Crystal & Symmetry & Case & Functional & Remark & Result & experiment \\
\hline
L10 CoPt & P4/mmm & - & MEAM (force field) & - & atomic volume 13.5 Å^3/atom & volume = 13.34 Å³/atom (diffraction) \\
tetragonal ordered Ta$_{0.5}$Nb$_{0.5}$Te$_4$ & No. 89 & - & GGA-PBEsol & doubtful: the k-mesh, or the interpolation on it, may be too coarse & ω$_{max}$(Γ) of the simulation cell 221.0 cm^-1 & - \\
SnCdSSe & R3m & - & rVV10 & - & unit cell dimension a 4.166 Å; lattice parameter c 23.90 Å; density 4.744 g/cm^3; mean nearest-neighbor separation 2.642 Å; mean interlayer distance 7.968 Å & - \\
cubic ordered Si$_{0.125}$Ge$_{0.875}$ & No. 215 & - & LDA & - & bulk modulus K 76 GPa & - \\
Hf2TiC3 & Immm & - & SevenNet-0 (machine-learned potential) & - & bulk modulus K 254 GPa & - \\
4H-stannic sulfide & - & - & PBEsol+D3 & - & atomic volume 21.9 Å^3/atom & - \\
monoclinic InCu$_2$ScO$_4$ & No. 10 & neutral indium on the copper site (site 2 of 2), 32-atom cell, chemical potentials of the pure elements & MACE-MPA-0 (machine-learned potential) & - & defect formation enthalpy ΔH$_f$ 0.20 eV & - \\
Ga3AlAs2Sb2 & Pmm2 & neutral As-on-Ga antisite (site 3 of 3), 32-atom cell, from the pure elements & PBE+D3(BJ) & doubtful: it includes the strain energy of another functional's geometry & defect formation enthalpy ΔH$_f$ 1.47 eV & - \\
orthorhombic Cu$_2$ZnO$_3$ & No. 59 & - & LDA+U & - & atomic volume 9.3 Å^3/atom & - \\
orthorhombic platinum monosilicide & - & - & GGA-PBE & - & density of states within about 0.4 eV of the Fermi energy 0.249 states/eV per atom & - \\
monoclinic InAl$_5$N$_6$ & No. 12 & (010) surface, 4.4-Å-thick slab & LDA & doubtful: it includes the strain energy of another functional's geometry & E$_{surf}$ 3.84 J m-2 & - \\
monoclinic Al$_2$Ga$_3$InAs$_2$Sb$_4$ & No. 5 & - & MACE-MPA-0 (machine-learned potential) & doubtful: the cell and its end members may not have kept one structure & alloy formation enthalpy from the F222 parent compounds In$_2$AlAsSb$_2$ and Ga$_2$AlAsSb$_2$ 3.386 meV atom⁻¹ & - \\
trigonal ordered Cd$_{0.5}$Hg$_{0.5}$Te & No. 156 & (11$\bar{2}$0) surface, 9.2-Å-thick slab & PBEsol+D3(BJ) & - & calculated direct band gap 1.340 eV & - \\
tetragonal tin(IV) oxide & No. 87 & neutral interstitial lithium atom, 36-site supercell & RPBE & - & calculated largest gap near E$_F$ 2.042 eV; calculated ε(lowest unoccupied) − ε(highest occupied) 0.000 eV & undoped SnO2 (tetragonal): band gap = 3.6 eV (bulk value) \\
naquite (iron monosilicide) & - & - & GGA-PBE & - & calculated band-gap energy 0.15 eV & band gap = 0.06 eV (cubic, approximate, below 100 K; gap closes at higher temperature) \\
trigonal Sn$_3$RbCs$_2$I$_9$ & No. 164 & - & PBE+D3 & doubtful: it includes the strain energy of another functional's geometry & heat of formation -1.23 eV/atom & - \\
trigonal PtCs$_2$C$_2$ & No. 164 & (11$\bar{2}$0) surface, 11.5-Å-thick slab & PW91 & - & conduction band minimum below the vacuum level 1.30 eV & - \\
tetragonal CdTeMoO$_6$ & No. 113 & freestanding sheet, 2 monolayers & r2SCAN+D3(BJ) & - & mean nearest-neighbor separation 1.860 Å; vertical distance between the top and bottom atoms 16.83 Å; mean interlayer distance 9.051 Å & - \\
Bi$_2$MnTe$_4$ & - & freestanding sheet & GGA-PBE & - & highest spin magnetic moment among all atomic sites 4.550 μB & - \\
beta-plumbous oxide & No. 57 & freestanding sheet, 3 monolayers & MACE-MPA-0+D3(BJ) (machine-learned potential) & - & energy of cleavage 0.48 J m-2 & - \\
trigonal B$_2$CTe & No. 156 & freestanding sheet, 1-layer-thick film & LDA & - & density of states within about 0.2 eV of the Fermi energy 0.265 states/eV per atom & - \\
VCoSi & F-43m & (110) surface, 7.7 Å film & GGA-PBEsol & - & work function φ 4.19 eV & - \\
3R-CaSi2 & R-3m & - & WC & - & density of states within about 0.2 eV of the Fermi energy 0.287 states/eV per atom; ⟨v$_F$⟩ 4.032 10⁵ m/s & - \\
cubic ditantalum carbide & No. 227 & (001) surface, 6.6-Å-thick slab & GGA-PBE & - & mean nearest-neighbor separation 2.158 Å; film thickness (nucleus to nucleus) 4.756 Å; min. internuclear distance 2.120 Å & - \\
triclinic AlScGa$_2$O$_6$ & No. 1 & - & MACE-MPA-0 (machine-learned potential) & - & heat of formation -2.67 eV/atom & - \\
orthorhombic AlNi$_2$As & No. 31 & - & GGA-PBE & - & minimum optical phonon frequency ω$_{min}$ at the Γ point (imaginary modes negative) 113.0 cm^-1 & - \\
Pt2Sn3 & P63/mmc & (0001) surface, 13.0 Å film & PW91 & - & work function φ 3.85 eV & - \\
monoclinic NbInTl$_4$S$_6$ & No. 8 & - & LDA & - & bulk modulus K 38 GPa & - \\
V2AlC MAX phase & P63/mmc & N substituting for C, 1 in 8 & r²SCAN & - & density of states within about 0.4 eV of the Fermi energy 0.543 states/eV per atom & - \\
Mo2SBr2 & Cmcm & neutral Mo interstitial, 30-atom cell, from the pure elements & rVV10 & - & defect formation enthalpy ΔH$_f$ 3.63 eV & - \\
rhombohedral TaTiC$_2$ & No. 166 & nitrogen replacing carbon, sublattice concentration 1/14 & r²SCAN & - & density of states within about 0.4 eV of the Fermi energy 0.291 states/eV per atom & - \\
Ta2Si & I4/mcm & (101) surface, 7.8 Å film & GGA-PBEsol & - & work function φ 4.12 eV & - \\